First-principles data

With r²SCAN, we obtain for the (010) Sc₇Co₂S₂ surface [Imm2, No. 44] (film thickness 13.5 Å) a workfunction of 3.83 eV. Experimentally, Ta (Im-3m) has a work function of 4.25 eV (value recommended in a review of measurements). With PBEsol, we obtain for the (0001) Ta surface [P6₃/mmc, No. 194] (film thickness 9.3 Å) a workfunction of 3.38 eV. Calculations on the (010) Y₅S₆ surface [C2/m, No. 12] (film thickness 11.5 Å) with PBEsol yield a workfunction of 2.95 eV. With HSE06, we obtain for the (100) surface of CaCuSn [P4/nmm] (8.9 Å film) a workfunction of 3.77 eV. Calculations on the (101̄0) Nb₂V₃Fe surface [P6₃/mmc, No. 194] (film thickness 12.9 Å) with HSE06 yield a workfunction of 4.24 eV. With PBEsol, we obtain for a (110) film of Mg₃RhCu₂ (~9 Å thick, outermost Mg replaced by Ag) a workfunction of 4.72 eV. With LDA, we obtain for the (112̄0) Zr₄CN₃ surface [P3̄m1, No. 164] (film thickness 8.0 Å) a workfunction of 3.74 eV. Calculations on the (112̄0) FePd₃ surface [R3̄m, No. 166] (film thickness 6.8 Å) with LDA yield a workfunction of 4.73 eV. Calculations on the V_Hf[0] defect in a sheet of Hf₂ZrTiTe₈ (36-atom supercell) with AM05 yield a workfunction of 5.23 eV. With r²SCAN, we obtain for a (100) film of TiFePt₂ (~8 Å slab cut parallel to the {110} planes of the tetragonal parent structure) (remark: doubtful) a workfunction of 4.63 eV. With r²SCAN+rVV10, we obtain for vanadium substituting for Ti in a sheet of HfTi₂Te₆ (1 of 8 replaced) a workfunction of 5.17 eV. Calculations on the (100) surface of HfCo2B2 [I4/mmm] (6.8 Å film) with mBEEF yield a workfunction of 4.62 eV. Calculations on a (001) film of Y₂GeSb (roughly 8 angstroms thick, using the ordered phase's crystallographic axes, outermost yttrium atoms replaced by lanthanum) with r²SCAN yield a workfunction of 3.19 eV. Calculations on the (112̄0) Ba₂Pt₆AlP surface [R3̄m, No. 166] (film thickness 13.1 Å) with r²SCAN+SOC yield a workfunction of 4.28 eV. With vdW-DF3-opt1, we obtain for the (001) TiNb₂ surface [Cmcm, No. 63] (film thickness 11.9 Å) a workfunction of 4.67 eV. With r²SCAN, we obtain for the (10-10) surface of FeAl6Si2 [P-62m] (11.5 Å film) a workfunction of 3.86 eV.